Simulation summary

When the (001) surface of Na3PS4 (sodium tetrathiophosphate) [I-43m] (17.3 Å film) is calculated with DFT-LDA, the E_vac − E_VBM is 5.78 eV.

We ran DFT-LDA on the (11-20) surface of HfMoCN [P3m1] (5.9 Å film) and found that its calculated energy band gap is 0.00 eV.

We ran EAM (force field) on W3Mo4(001) [C2/m] (15.7 Å film) and found that its surface energy σ is 2.55 J/m2.

We ran WC on the (100) surface of HfTiO4 (hafnium titanate) [Pmma] (5.8 Å film) and found that its conduction band minimum below the vacuum level is 4.42 eV.

When the (010) surface of Al5PAs3Sb [Imm2] (8.2 Å film) is calculated with PBE+D3(BJ), the conduction band minimum below the vacuum level is 4.11 eV.

When CdMg3SeTeS2 [Pmm2] is calculated with PET-MAD-S 1.6 (machine-learned potential), the volume per atom is 26.6 Å3/atom.

When GaAlNAs(11-20) [P3m1] (3.6 Å film) is calculated with DFT-LDA, the calculated energy band gap is 2.11 eV.

When HfSSe [P3m1] is calculated with revPBE, the calculated energy band gap is 0.72 eV.

We ran PET-OMAD-S (machine-learned potential) on LaY4N5(11-20) [R-3m] (3.5 Å film) and found that its surface energy σ is 1.45 J/m2.

As measured, Sb2O3 (Pccn) has a volume of 16.50 Å³/atom (diffraction). When valentinite (antimony sesquioxide) is calculated with MACE-MPA-0+D3(BJ) (machine-learned potential), the volume per atom is 16.9 Å3/atom.

We ran r2SCAN+D3(BJ) on Sn2GeSi(11-20) [R3m] (4.3 Å film, hydrogen-capped) and found that its E_vac − E_VBM is 5.07 eV.

When the (11-20) surface of ZnSiN2 (zinc silicon nitride) [R-3m] (8.5 Å film) is calculated with GGA-PBE, the mean nearest-neighbor separation is 1.858 Å, the film thickness (nucleus to nucleus) is 7.910 Å and the closest atom–atom distance is 1.739 Å.